With WC, we obtain for CdLiCsS<sub>2</sub> (#156) a volume of 25.3 Å³/atom. Calculations on double perovskite Cs2AgInF6 (Fm-3m) with LDA yield a volume of 17.1 Å³/atom. Calculations on fcc Cu with MS-B86bl yield a volume of 11.4 Å³/atom. Measurements on it find a volume of 11.81 Å³/atom (diffraction). Calculations on InCu<sub>2</sub>Ca (#51) with PBEsol yield a volume of 18.6 Å³/atom. Calculations on In<sub>4</sub>NAs<sub>3</sub> (#38) with LDA yield a volume of 24.1 Å³/atom. Calculations on ZrGeO4 (I41/a) with PBEsol yield a volume of 10.4 Å³/atom. Experimentally, it has a volume of 10.41 Å³/atom (diffraction). Calculations on PoSe<sub>2</sub> (#2) with r²SCAN+D3(BJ) yield a volume of 29.3 Å³/atom. With PBEsol, we obtain for orthorhombic WP (+2% uniaxial strain along [100]) a volume of 14.4 Å³/atom. Experimentally, unstrained WP (Pnma) has a volume of 14.39 Å³/atom (diffraction). With PBEsol, we obtain for Mg<sub>2</sub>Pb<sub>3</sub>S<sub>5</sub> (#166) a volume of 22.4 Å³/atom. Calculations on AuSr<sub>2</sub>P (#225) with r²SCAN+D3(BJ) yield a volume of 26.0 Å³/atom. With PET-MAD-S 1.6 (machine-learned potential), we obtain for Tl<sub>2</sub>SbBi (#122) a volume of 38.9 Å³/atom. Calculations on wurtz-stannite CdCu<sub>2</sub>SiS<sub>4</sub> (at 5 GPa) with PBEsol yield a volume of 17.7 Å³/atom. In the lab, CdCu2SiS4 (Pmn21) at ambient pressure shows a volume of 19.24 Å³/atom (diffraction). Calculations on La<sub>2</sub>SeO<sub>5</sub> (#39) with HSE06+D3(BJ) yield a volume of 16.1 Å³/atom. With PET-OMat-S (machine-learned potential), we obtain for ZnCd<sub>4</sub>Se<sub>2</sub>Te<sub>3</sub> (#44) a volume of 32.3 Å³/atom. Calculations on Rh<sub>3</sub>V<sub>2</sub> (#71) (at 12 GPa) with HSE06 yield a volume of 12.8 Å³/atom. With MS1, we obtain for TiGeO<sub>4</sub> (#88) a volume of 9.5 Å³/atom. With r²SCAN+SOC, we obtain for Pb4S2SeTe (P4mm) (+4.5% uniaxial strain along [100]) a volume of 30.3 Å³/atom. Calculations on Ga<sub>2</sub>ZnMgSr (#119) (at 4 GPa) with PBEsol yield a volume of 20.0 Å³/atom. With PBEsol, we obtain for HfGaInMgO<sub>6</sub> (#146) a volume of 11.3 Å³/atom. With LDA, we obtain for D03 GaFe<sub>3</sub> (#225) (at 4 GPa) a volume of 10.7 Å³/atom. In the lab, GaFe3 (Pm-3m) at ambient pressure shows a volume of 12.67 Å³/atom (diffraction). With PBEsol, we obtain for TiTaC (#157) a volume of 13.1 Å³/atom. With TM, we obtain for Sn<sub>3</sub>Pt<sub>4</sub>Ti<sub>4</sub>Si (#215) a volume of 18.8 Å³/atom. With PET-OMat-S (machine-learned potential), we obtain for CdSnZn2Te4 (I-4) a volume of 35.1 Å³/atom. With PBEsol, we obtain for Hg<sub>2</sub>Cd<sub>3</sub>Se<sub>5</sub> (#119) a volume of 28.4 Å³/atom. Calculations on TiCs<sub>2</sub>Br<sub>5</sub>I (#107) with PBEsol yield a volume of 34.7 Å³/atom. With PBEsol, we obtain for GdCsS<sub>2</sub> (#194) a volume of 28.5 Å³/atom. Measurements on GdCsS2 (P63/mmc) find a volume of 29.35 Å³/atom (293 K, diffraction). With SevenNet-0+D3(BJ) (machine-learned potential), we obtain for Cd<sub>2</sub>Cs<sub>2</sub>SSe<sub>2</sub> (#12) (-1% biaxial strain in the (100) plane) a volume of 33.0 Å³/atom. With rVV10, we obtain for Sb<sub>4</sub>Si<sub>3</sub>GeS<sub>4</sub> (#121) a volume of 22.2 Å³/atom. Calculations on WS<sub>2</sub> (#166) with GFN1-xTB (tight binding) yield a volume of 16.5 Å³/atom. When WS2 (R3m) is measured, the volume is 17.74 Å³/atom (diffraction). Calculations on SrAsH (#11) (+0.8% biaxial strain in the (010) plane) with PET-OMAD-S (machine-learned potential) yield a volume of 21.6 Å³/atom. Calculations on Hg5Se4Te (R3m) with LDA yield a volume of 29.4 Å³/atom. With PBEsol, we obtain for V<sub>5</sub>Ta (#65) a volume of 13.8 Å³/atom.